First-principles data

Calculations on Ag$_{2}$InSbSe$_{4}$ (Ama2) with DFT (r2SCAN) yield an atomic volume of 28.8 Å³/atom.
With DFT (r2SCAN), we obtain for Mn$_{2}$SSe (I4$_{1}$/amd) (remark: not the ground state) an atomic volume of 19.2 Å³/atom.
With DFT-PBEsol, we obtain for NbPd4Au3 (I4/mmm) an atomic volume of 15.7 Å³/atom.
With DFT-PBEsol, we obtain for LaScO2Se (Cmcm) (+1.2% uniaxial strain along [100]) an atomic volume of 17.6 Å³/atom.
Calculations on C$_{18}$H$_{22}$Al$_{2}$O$_{4}$Se$_{2}$ (P$\bar{1}$) (at p = 4 GPa) with HSE06+D3 yield an atomic volume of 9.0 Å³/atom. Measurements on C18H22Al2O4Se2 (P-1) at ambient pressure find a volume of 11.39 Å³/atom (163 K, diffraction).
With SCAN, we obtain for Sb$_{2}$O$_{3}$ (P6$_{3}$mc) (at p = 12 GPa) an atomic volume of 12.5 Å³/atom. Experiment gives Sb2O3 (Fd-3m) at ambient pressure a volume of 17.17 Å³/atom (diffraction).
With hybrid DFT (HSE06), we obtain for Hf$_{4}$GaO$_{8}$ (F$\bar{4}$3m) (-1% isotropic strain within the (001) plane) an atomic volume of 15.0 Å³/atom.
With rigid-ion Morse (force field), we obtain for SrCo$_{2}$O$_{3}$ (Cmmm) (remark: doubtful: it relaxed to a cell whose proportions differ from the given one's by over 8%) an atomic volume of 13.9 Å³/atom.